Compound  Symmetry  Case  measured  Functional  Volume per atom [Å3/atom]
Ag2SiF6  Fm-3m  -  -  PBEsol  12.3
RuNbO4  Cmmm, orthorhombic  -  -  MACE-MPA-0 (machine-learned potential)  11.7
PbBi2S2Te2  R3m, rhombohedral  -  -  LDA  28.2
TiCoSi  Pnma, orthorhombic  -1.5% uniaxial strain along [010]  -  PET-MAD-S 1.6 (machine-learned potential)  12.7
CsCl-type AlRu  -  -  volume 13.39 Å³/atom (diffraction)  PBE  13.5
HfZrTiSiO8  P2  -  -  MACE-MPA-0+D3(BJ) (machine-learned potential)  12.1
La2Co3Cu3  Pmmm, orthorhombic  +1.2% biaxial strain in the (001) plane  -  LDA  14.7
In4Se3S  P3m1  -  -  PET-OMAD-S+D3(BJ) (machine-learned potential)  26.8
ordered In0.5GaAl0.5O3  R3, rhombohedral  +0.5% biaxial strain in the (0001) plane  -  MACE-MPA-0 (machine-learned potential)  10.4
Tl2SbBi  P4/mmm, tetragonal  +1% uniaxial strain along [001]  -  PBEsol  29.2
MgSc2S4  Fd-3m  started as Fd-3m  volume 21.43 Å³/atom (diffraction)  PBEsol  21.1
YInSiGeO7  P1, triclinic  -  -  r²SCAN  12.9
Li8HfO6  R-3, rhombohedral  -  -  PET-OMAD-S+D3(BJ) (machine-learned potential)  8.4
zinc-blende GaSb  F-43m  +3% uniaxial strain along [111]  -  PET-OMAD-S (machine-learned potential)  29.0
ordered Ba0.5Sr0.5TiO3  I4mm, tetragonal  -1.2% biaxial strain in the (001) plane  -  PBEsol  12.1
VFeP2S6  C2, monoclinic  -  -  rVV10  19.5